First-principles data

Compound & Symmetry & Case & Functional & Remark & Result & observed \\
\hline
monoclinic Ni-Ag-Cu-Sn compound Ni4AgCuSn2 & #6 & sheared by +4.5% between the [001] and [010] axes & PW91 & - & electronic density of states near the Fermi level (within about 0.2 eV) 0.589 states/eV per atom & - \\
γ-Ge3N4 & #227 & - & GLLB-SC & - & computed electronic band gap 3.48 eV & - \\
rhombohedral In3SbTe6 & #160 & - & rev-vdW-DF2 & - & enthalpy of formation -0.21 eV atom⁻¹ & - \\
ZrNb3O8 & Pmmm & - & PBEsol & - & electronic density of states near the Fermi level (within about 0.4 eV) 0.492 states/eV per atom & - \\
rock-salt PbS & - & ε_[001] = -0.75%, uniaxial & PBEsol & without LO-TO splitting & highest optical phonon frequency at Γ 88 cm^-1 & unstrained PbS (Fm-3m): highest zone-centre phonon = 65.04 cm⁻¹ (300 K, zone-centre TO phonon) \\
trigonal copper indium aluminum oxide (Cu2InAlO4) & #164 & - & HSE06 & - & computed minimum direct energy gap 3.425 eV & - \\
SnGeSb4Te8 & - & sheet & RPBE & - & computed minimum direct energy gap 0.403 eV & - \\
beta-Si3N4 & - & -0.8% (0001) biaxial strain & HSE06 & - & computed minimum direct energy gap 5.934 eV & unstrained Si3N4 (c (cubic), Fd-3m): band gap = 4.8 eV \\
rhombohedral WSSe & #160 & - & PBE+D3(BJ) & - & computed electronic band gap 0.82 eV & WSSe (R3m): optical gap = 1.84 eV (film, 1 layer, photoluminescence band centre) \\
CaGeP2 & P3m1 & - & PET-OMat-S (machine-learned potential) & - & average volume per atom 26.7 Å³/atom & - \\
anatase (TiO2) & - & - & PBEsol & - & calculated density 3.884 g/cm³; average nearest-neighbor distance 1.932 angstrom; lattice constant a 3.779 angstrom; c-axis lattice parameter 9.563 angstrom; average distance from the Ti site to its 6 nearest neighbors 1.950 angstrom & density = 3.8 g/cm³ (anatase), a = 3.785, c = 9.513 Å (anatase, powder, diffraction database) \\
trigonal gallium vanadium carbide (GaVC2) & #156 & under biaxial strain of +3.6% in the (0001) plane, other dimensions fixed & PBEsol & doubtful & d_min(Ga–first shell) 2.057 angstrom; longest Ga bond length in the first coordination shell 2.136 angstrom & - \\